DFT results

## IrLaCa<sub>3</sub> [P4/mmm], wavelength: 633, thickness: 10
PBEsol, for the best-conducting or the mean polarisation results
remark: above a zero of ε1 at 3.91 eV that is too damped to count
lowest plasmon excitation energy (polarization-averaged or polarized along the best-conducting direction): 9.64 eV

## K7Ba5Cu7O12 [Amm2]
r²SCAN+U results
density ρ: 4.37 g/cc
energy above the convex hull of competing phases: 15 meV atom⁻¹

## cubic lutetium oxide
r2SCAN results
mean atomic volume: 13.9 Å³/atom
lab value: volume = 14.04 Å³/atom (diffraction)

## RuTi<sub>2</sub>O<sub>6</sub> [P4<sub>2</sub>/mnm]
derived from displacements and Berry phases for the dielectric response (r²SCAN) results
mean wavenumber of the polar vibrational modes: 163 1/cm

## potassium hydride (KH) [P6<sub>3</sub>/mmc]
r2SCAN results
mean atomic volume: 22.4 Å³/atom
lab value: KH (Fm-3m): volume = 23.15 Å³/atom (diffraction)

## AlIr5V6O24 [Cmm2]
r²SCAN+U results
modulus of rigidity (G): 113 GPa
Young's modulus of elasticity: 296 GPa

## Sc<sub>2</sub>ON [P4/nmm], spin-orbit: if heavy
phonons alone in r²SCAN, at 300 K results
resistivity due to phonon scattering at 300 K, calculated with the r2SCAN functional and any correction for spin-orbit interaction: 16.61 μΩ-cm
electron MFP at 300 K (r²SCAN, incl. SOC correction if any): 8.4 nm

## Hf<sub>4</sub>C<sub>3</sub>N [Pm-3m]
phonons alone in r²SCAN, at 300 K results
electron MFP at 300 K: 12.5 nm

## Sc<sub>2</sub>PbTe<sub>3</sub>Se [Pnma]
r2SCAN results
density ρ: 6.07 g/cc
energy above the convex hull of competing phases: 91 meV atom⁻¹
energy of cohesion: 4.10 eV atom⁻¹

## BeScSi [P6<sub>3</sub>/mmc]
r2SCAN results
mean atomic volume: 15.1 Å³/atom

## BiY<sub>4</sub>O<sub>4</sub>Te(102) surface [P4/mmm]
r2SCAN results
surface energy: 0.81 J/m2

## Y3InN [Pm-3m]
r2SCAN results
ρ<sub>ph</sub>(300 K) along the best-conducting direction (r2SCAN, SOC-corrected where applicable): 24.85 μΩ-cm

## Cd<sub>2</sub>Sc<sub>2</sub>O(104) surface [P4/nmm]
r²SCAN+rVV10 results
work function φ: 3.79 eV

## BaSm2PdO5 [P4/mbm]
r2SCAN results
modulus of rigidity (G): 65 GPa
Young's modulus of elasticity: 169 GPa

## BaSnGe [Pnma], (111) surface
r2SCAN results
surface energy: 0.43 J/m2

## WTeSe [P6<sub>3</sub>mc]
r²SCAN+rVV10 with the gap of HSE06, with independent particles results
k<sub>film</sub>(365 nm): 1.89
film RI at 365 nm: 3.91